First-principles data

crystal & space group & case & functional & remark & result & observed \\
\hline
Rh8Cu & I4/mmm & - & MS2 & - & density of states within about 0.2 eV of the Fermi energy 1.574 states/eV per atom & - \\
Cd3 Pt3 Sc2 Zr1 & Amm2, no. 38 & - & HSE12 & - & calculated band gap 0.00 eV & - \\
Ba1 Li4 Sb2 & R$\bar{3}$m, no. 166 & - & HSE06 & doubtful: it includes the strain energy of another functional's geometry & enthalpy of formation -0.90 eV/atom & - \\
Fe2 W1 Zn1 & P4/mmm, no. 123 & - & PBEsol & - & net magnetic moment μ 0.62 μB/atom & - \\
ε-tricobalt nitride & - & +1.6% isotropic strain within the (10$\bar{1}$0) plane & SevenNet-l3i5 (machine-learned potential) & - & volume per atom 10.0 Å³ per atom & - \\
H8 O12 P2 Zn3 & P2$_1$/c, no. 14 & - & AK13 & - & CBM effective mass 0.62 m_e & - \\
Hf5S2Se6Te2 & P3m1 & +2.4% biaxial strain in the (0001) plane, other dimensions held & v2-sregTM & - & density of states within about 0.4 eV of the Fermi energy 0.184 states/eV per atom & - \\
C1 F3 I3 Si1 & C2/m, no. 12 & at a pressure of 4.5 GPa & HSE06+D3 & - & volume per atom 22.5 Å³ per atom & - \\
Al3 Zr5 & I4/mcm, no. 140 & uniaxial strain ε = -2.25% along [001] & optB88-vdW & doubtful: the average over energy may be far from the value at the Fermi level itself, and can even change the other way & density of states within about 0.4 eV of the Fermi energy 1.131 states/eV per atom & - \\
Cr1 Fe3 Se4 & P$\bar{4}$3m, no. 215 & - & r2SCAN+SOC & doubtful & net magnetic moment μ 1.00 μB/atom & - \\
F12 Mn1 Sn1 Tl4 & R$\bar{3}$m, no. 166 & at a pressure of 8 GPa & r2SCAN & - & largest single-site spin moment (m$_{max}$) 2.717 μ_B & - \\
SrNdPd2As2 & Imm2 & - & HSE06 & - & net magnetic moment μ 0.50 μB/atom & - \\
Ag1 I6 Ta1 & C2/m, no. 12 & - & rev-vdW-DF2 & - & enthalpy of formation -0.65 eV/atom & - \\
Al1 O1 Sc3 & Pm$\bar{3}$m, no. 221 & - & MACE-MPA-0 (machine-learned potential) & - & shear modulus (VRH average) 63.36 GPa; Young's modulus (Voigt–Reuss–Hill average) 154.1 GPa; second-order elastic constant C$_{11}$ 157.4 GPa; second-order elastic constant C$_{12}$ 57.08 GPa; second-order elastic constant C$_{44}$ 74.07 GPa; Poisson's ratio (Voigt–Reuss–Hill average) 0.216 & - \\
Co5 Cu2 Ni3 & Amm2, no. 38 & - & r2SCAN & doubtful: it includes the strain energy of another functional's geometry & enthalpy of formation 0.07 eV/atom & - \\
Bi4 O9 Y2 & C2/m, no. 12 & - & PBEsol & - & enthalpy of formation -2.05 eV/atom & - \\
chromium ditelluride & Pnnm, no. 58 & - & PBEsol+DMFT & not the ground state & largest paramagnetic-state d-shell local moment at long times 2.625 μ_B; largest instantaneous d-shell moment m$_{inst}$ 3.036 μ_B & - \\
NiCr2TiO6 & R3 & - & r2SCAN-L & - & largest single-site spin moment (m$_{max}$) 2.785 μ_B & - \\
Sr3PbH2 & Cmcm & - & HSE06 & - & calculated direct band gap 0.503 eV & - \\
La1 Pt2 Zn2 & P4/mmm, no. 123 & - & PBEsol & - & frequency of the lowest Γ-point optical mode (negative values denote imaginary frequencies) 73.56 cm-1 & - \\
Ba1 In3 Mg1 & I$\bar{4}$m2, no. 119 & uniaxial strain ε = +0.75% along [100] & r2SCAN & - & density of states within about 0.2 eV of the Fermi energy 0.315 states/eV per atom & - \\
HfTiGe & P-62m & +2% uniaxial strain along [11-20] & OFR2 & - & density of states within about 0.2 eV of the Fermi energy 0.479 states/eV per atom & - \\
P1 Sr1 & C2/m, no. 12 & - & LDA & - & density of states within about 0.2 eV of the Fermi energy 0.544 states/eV per atom & - \\
Al5 Co2 Ru3 & R$\bar{3}$m, no. 166 & - & LAK & - & volume per atom 12.8 Å³ per atom & - \\
RuCrSb2 & Pmc21 & spins parallel & OFR2 & - & calculated band gap 0.00 eV & - \\
Hf1 Pt1 S6 Sn1 & Cm, no. 8 & - & PET-OMAD-S (machine-learned potential) & doubtful: it includes the strain energy of another functional's geometry & enthalpy of formation -0.79 eV/atom & - \\
β-divanadium pentoxide & - & uniaxial strain ε = +3% along [010] & HSE06+D3(BJ) & - & calculated direct band gap 3.033 eV & unstrained V2O5 (Pmmn): smallest direct gap = 2.3 eV (powder, diffuse reflectance) \\
Sc2 Si1 Zn3 & Fmmm, no. 69 & - & HISS & - & calculated band gap 0.00 eV & - \\
Co4 Ir4 W1 & Cm, no. 8 & - & r2SCAN & doubtful & volume per atom 13.1 Å³ per atom & - \\
As3 Ga4 N1 & Cm, no. 8 & - & MACE-MPA-0 (machine-learned potential) & - & volume per atom 20.3 Å³ per atom & - \\
MnTe & F-43m & +0.75% biaxial strain in the (111) plane & r2SCAN & - & net magnetic moment μ 2.50 μB/atom & - \\
AlS & P63/mmc & - & rev-vdW-DF2 & - & volume per atom 21.8 Å³ per atom & - \\